When ScNi2Sn (Fm-3m) is measured, the volume is 15.10 Å³/atom (diffraction). At the DFT (r2SCAN) level, Heusler ScNi₂Sn shows a cell volume per atom of 15 Å³ per atom.
According to DFT (r2SCAN), the CdBeS₂ (320) surface in Pna2₁ has a surface energy σ of 0.5 J/m^2.